Formula; Case; Functional; Mean atomic volume [A^3/atom]; measured
δ2-molybdenum mononitride; biaxial ε∥ = +1%, (0001) plane; SevenNet-l3i5 (machine-learned potential); 10.3; unstrained MoN (P63mc): volume 10.01 Å³/atom (diffraction)